First-principles data

formula; symmetry; system; method; remark; result; lab value
trigonal ordered CdSe0.5Te0.5; P3m1; -; DFT-PBE; -; heat of formation -0.53 eV atom⁻¹; -
SbI3; -; 2D sheet, +1.6% biaxial strain in its plane; DFT-PBEsol; without LO-TO splitting; highest phonon wavenumber at q = 0 (without LO–TO splitting) 177 cm^-1; -
Mn4Fe4CO; Pmmm; -; SevenNet-l3i5 (machine-learned potential); doubtful: it relaxed to a cell whose proportions differ from the given one's by over 8%; V/N 9.8 A^3/atom; -
α-MoSi2; I4/mmm; +2% biaxial strain in the (110) plane, other dimensions held; DFT-PBE; -; "mean distance to the closest neighbouring atom 2.628 Å; shortest Si–neighbor distance in the first coordination shell 2.628 Å; distance from Si to its farthest first-shell neighbor 2.698 Å"; -
rhombohedral ordered LiTa0.5Nb0.5O3; R3; +2.4% biaxial strain in the (0001) plane; DFT-PBE; doubtful; m_e* 2.89 mₑ; -
rhombohedral Bi3Sb; R3m; +1% biaxial strain in the (0001) plane; PET-OMAD-S (machine-learned potential); without LO-TO splitting; highest phonon wavenumber at q = 0 (without LO–TO splitting) 124 cm^-1; -
NiAs-type CrSb; P6_3/mmc; +2.4% biaxial strain in the (10-10) plane; DFT-PBEsol; -; V/N 19.8 A^3/atom; unstrained CrSb (P63/mmc): volume = 19.88 Å³/atom (diffraction)
monoclinic W3HfO8; P2/m; -; PET-OMAD-S (machine-learned potential); -; lowest zone-center optical phonon frequency (negative if imaginary) 77.84 cm^-1; -
orthorhombic ordered Sn0.25Si0.75O2; Immm; -; DFT-PBEsol; -; "relative permittivity ε_r (electronic contribution, averaged over directions) 3.732; long-wavelength index of refraction (isotropic average) 1.932"; -
cubic LiTiRh2; Fm-3m; -; PET-OMAD-S (machine-learned potential); -; heat of formation -0.64 eV atom⁻¹; -
In4GaAlAs6; P3m1; +2.4% biaxial strain in the (0001) plane; DFT-HSE06; -; computed min. direct gap 0.600 eV; -
MoW2Se9; Cmmm; -; PET-MAD-S 1.6 (machine-learned potential); -; V/N 31.5 A^3/atom; -
trigonal CaZn2P2; P-3m1; -1% biaxial strain in the (0001) plane; DFT-PBEsol; -; V/N 18.3 A^3/atom; unstrained CaZn2P2 (P-3m1): volume = 19.31 Å³/atom (diffraction)
Ta3Si3CGe5; P3m1; -; DFT-PBEsol; -; DOS near E_F (about ±0.4 eV) 0.679 states/eV per atom; -
orthorhombic LuCoC2; Amm2; -; revTPSS; -; "DOS near E_F (about ±0.2 eV) 0.396 states/eV per atom; ⟨v_F⟩ 2.544 10⁵ m/s"; -
Tl2O; -; 2D sheet; HSE06@PBE; -; E_vac − E_VBM 5.31 eV; -
rhombohedral TiIrO3; R-3; -; DFT-PBE; -; "mass per unit volume 8.740 g cm⁻³; mean distance to the closest neighbouring atom 2.011 Å; unit cell dimension a 5.258 Å; unit cell dimension c 13.72 Å; average distance from the Ir site to its 6 nearest neighbors 2.101 Å"; -
tetragonal NaGdO2; I4_1/amd; +1% biaxial strain in the (001) plane; DFT-PBE; -; net spin moment 1.75 μ_B/atom; -
monoclinic La2Pd2ZnSn; Pc; -; vdW-DF; doubtful: it includes the strain energy of another functional's geometry; heat of formation -0.67 eV atom⁻¹; -
rutile HfO2; -; -; DFT (LDA); -; computed E_gap 3.81 eV; HfO2 (monoclinic, P21/c): band gap = 5.7 eV
hexagonal MoNbTe4; P-6m2; -; rVV10; -; DOS near E_F (about ±0.2 eV) 0.577 states/eV per atom; -
ordered Hf0.5Ti0.5S3; -; 2D sheet, -2% biaxial strain in its plane; DFT-r2SCAN; doubtful; conduction band minimum below the vacuum level 5.22 eV; -
trigonal ordered Zn0.5Cd0.5Se; P3m1; -; DFT-r2SCAN; -; computed E_gap 1.15 eV; Zn0.5Cd0.5Se (alloy, F-43m): band gap = 2.1 eV (experimental value quoted from Adachi's 2009 compilation)
monoclinic Li5SbO5; C2/m; -; DFT-PBE; doubtful; orientationally averaged effective hole mass (harmonic average) 1.468 mₑ; -
orthorhombic Ta2O5; Pmm2; -; CHGNet 0.3.0 (machine-learned potential); doubtful; V/N 12.8 A^3/atom; Ta2O5 (Pmmm): volume = 12.73 Å³/atom (diffraction)
monoclinic ordered Ge0.5Si0.5SSe; C2; -0.5% uniaxial strain along [001]; GW (G0W0 from PBEsol); -; computed min. direct gap 2.887 eV; -
NbSeS; -; 2D sheet; DFT-PBE; doubtful; WF 5.72 eV; -
rhombohedral MgSnO3; R3c; -1% uniaxial strain along [0001]; rigid-ion Morse (force field); -; V/N 11.2 A^3/atom; -
rhombohedral ordered In0.5Al0.5N; R3m; -; DFT (LDA); -; V/N 12.6 A^3/atom; -
orthorhombic NbRuCo; Imma; -1% biaxial strain in the (100) plane; DFT-PBEsol; -; "DOS near E_F (about ±0.2 eV) 1.329 states/eV per atom; strain energy 3.964 meV/atom; ⟨σ_∥⟩ (tension positive) -4.766 GPa"; -
L11 NiCu; -; -; vdW-DF2; -; V/N 12.3 A^3/atom; -
Sr2AlSbO6; Fm-3m; +1.5% uniaxial strain along [110]; PBE+D4; -; m_e* 0.25 mₑ; -